DFT results

RbKAuAs in Ama2 (at 6 GPa) was studied in DFT (PBEsol), where its average volume per atom equals 25.3 Å3/atom. CaSn3PbS5 in Imm2, orthorhombic was studied in r2SCAN+rVV10, where its average volume per atom equals 24.5 Å3/atom. Within BLYP, PtAsTe in Pmn2_1, orthorhombic is found to have a density of electronic states g(E) within roughly 0.2 eV on either side of the Fermi level of 0.520 states/eV per atom. Within r2SCAN+SOC, TiFe2Sn in Fm-3m, cubic (on the lattice of TiRu2Sn) (remark: doubtful) is found to have a magnetization M of 0.92 Bohr magnetons per atom. InAl2Se3 in C2/m was studied in r2SCAN+D3(BJ), where its average Se-site bond length (3 nearest neighbors) equals 2.525 Å. Within r2SCAN meta-GGA, ordered ScSe0.5S0.5 in P6_3/mmc, hexagonal is found to have a phonon contribution to the basal-plane electrical resistivity at 300 K of 33.76 μΩ·cm, an e-ph resistivity at 300 K (I ∥ c) of 97.03 μΩ·cm, a λep of 0.215 and an electron mean free path at 300 K of 7.732 nm. Within DFT-LDA, φ-AgIn2 in I4/mcm, tetragonal (at 0.5 GPa) is found to have a density of electronic states g(E) within roughly 0.2 eV on either side of the Fermi level of 0.402 states/eV per atom. Within HSE06 hybrid DFT, Al4PNSb2 in P-4m2, tetragonal is found to have an elastic stiffness coefficient c44 of 49.83 GPa, a Poisson's ratio νH in the Hill approximation of 0.272, a longitudinal sound velocity vl (polycrystalline) of 5.880 km/s, a transverse elastic wave velocity in the polycrystal of 3.290 km/s and an elastic Debye temperature θD of 396.3 K. ZrAs2O6F2 in P-3m1, trigonal (at 4 GPa) was studied in G0W0+BSE, where its binding energy of the lowest zero-momentum exciton equals 0.923 eV and its refractive index at λ = 589 nm from the Bethe–Salpeter equation equals 1.800. In the lab, unstrained Cu2SiS3 (Cc) shows a band gap of 2.56 eV (powder). Cu2SiS3 in Imm2, orthorhombic (-0.75% biaxial strain in the (010) plane) was studied in HSE06 hybrid DFT, where its calculated smallest valence-to-conduction band gap at the same k-point equals 1.293 eV, its E(ε) − E(0) equals 0.956 meV/atom and its ⟨σ∥⟩ (tension positive) equals -1.154 GPa. Within DFT (PBEsol), Zr2NbSi2 in P4/mbm, tetragonal (remark: without LO-TO splitting) is found to have a highest phonon wavenumber at q = 0 (without LO–TO splitting) of 441 1/cm. Within r2SCAN+D3(BJ), Sb2Se2BrCl in Cm is found to have an orientationally averaged effective hole mass (harmonic average) of 0.900 m_0, a highest Γ-point phonon frequency of the simulation cell of 230.3 1/cm and an alloy formation enthalpy from the P63mc parent compounds SbSeCl and SbSeBr of 1.441 meV/atom. HfZrMoCu in F-43m, cubic was studied in DFT (PBEsol), where its bulk modulus B equals 154 GPa. Within DD-RSH-CAM, tetragonal PbTiO3 in P4mm, tetragonal (+0.75% shear strain between [001] and [100]) is found to have a calculated smallest valence-to-conduction band gap at the same k-point of 4.433 eV. SrCuO6I in P312, trigonal (+1.5% uniaxial strain along [1-100]) was studied in SevenNet-0+D3(BJ) (machine-learned potential) (remark: without LO-TO splitting), where its highest phonon wavenumber at q = 0 (without LO–TO splitting) equals 638 1/cm. Within DFT (PBEsol), PtNi3 in R-3m, rhombohedral is found to have a ΔHf of 0.04 eV atom⁻¹. Within SOGGA, Pd3Cu2Ge in Cmmm, orthorhombic is found to have a density of electronic states g(E) within roughly 0.2 eV on either side of the Fermi level of 0.265 states/eV per atom. Ta2Pt in P4/nmm, tetragonal was studied in HSE06 hybrid DFT, where its density of electronic states g(E) within roughly 0.4 eV on either side of the Fermi level equals 0.616 states/eV per atom and its highest Γ-point phonon frequency of the simulation cell equals 189.9 1/cm. Within MS-PBEl, LaTi2Zn in P4/mmm (on the lattice of LaSc2Zn) is found to have a mean Fermi velocity ⟨vF⟩ of 1.715 10⁵ m/s. Within PBEsol+SOC, ZrPtAl in P-62m, hexagonal (remark: doubtful: it includes the strain energy of another functional's geometry) is found to have a ΔHf of -1.05 eV atom⁻¹. TaNi2Al in Fm-3m (+1% biaxial strain in the (001) plane, other dimensions held) was studied in DFT (PBEsol), where its density of electronic states g(E) within roughly 0.2 eV on either side of the Fermi level equals 0.595 states/eV per atom, its mean Fermi velocity ⟨vF⟩ equals 3.582 10⁵ m/s, its E(ε) − E(0) equals 3.476 meV/atom and its ⟨σ∥⟩ (tension positive) equals 4.172 GPa. ordered Hf0.5Zr1.5Au in P4mm, tetragonal was studied in HSE06 hybrid DFT, where its lowest zone-centre optic mode frequency (negative when imaginary) equals 60.32 1/cm. Within Stillinger-Weber (force field), ordered Cd0.25Zn0.75Se0.5S0.25Te0.25 in Cm, monoclinic is found to have a lowest zone-centre optic mode frequency (negative when imaginary) of 97.90 1/cm. Within PET-OMAD-S (machine-learned potential), ZnGePAs in R3m is found to have an elastic stiffness coefficient c44 of 29.13 GPa, a Poisson's ratio νH in the Hill approximation of 0.275, a longitudinal sound velocity vl (polycrystalline) of 4.859 km/s, a transverse elastic wave velocity in the polycrystal of 2.707 km/s and an elastic Debye temperature θD of 324.5 K. Within r2SCAN+D3(BJ), ordered GaAlTe2.5Se0.5 in Cm, monoclinic is found to have an orientationally averaged effective hole mass (harmonic average) of 0.416 m_0, a highest Γ-point phonon frequency of the simulation cell of 297.9 1/cm and an alloy formation enthalpy from the Cmc21 parent compounds GaAlSe3 and GaAlTe3 of 13.01 meV/atom. Sc2SbTe in P-6m2, hexagonal was studied in r2SCAN meta-GGA, where its resistivity ρ at 300 K equals 22.7 μΩ·cm. CsMgZnBO3Br2 in R3, rhombohedral was studied in SevenNet-l3i5 (machine-learned potential), where its lowest zone-centre optic mode frequency (negative when imaginary) equals 30.22 1/cm. LiTiRuBi in F-43m was studied in DFT-LDA, where its ΔHf equals -0.33 eV atom⁻¹. Within PBEsol+DMFT, BaNi in P6_3/mmc, hexagonal (on the lattice of BaPt) is found to have a largest paramagnetic-state d-shell local moment at long times of 0.084 Bohr magnetons, an instantaneous d-shell moment (maximum over sites) of 0.885 Bohr magnetons and a quasiparticle mass enhancement 1/Z of 1.197. Ni2Cu2Sn in I4mm was studied in vdW-DF-cx, where its average volume per atom equals 13.1 Å3/atom. ordered Ge0.25Si0.75 in P-4m2, tetragonal (at 1.5 GPa) was studied in revTPSS, where its average volume per atom equals 20.0 Å3/atom. Sb3InSe2S2Te2 in Cm, monoclinic (on the lattice of Sb3GaSe2S2Te2) was studied in r2SCAN+D3(BJ), where its calculated electronic band gap equals 0.65 eV.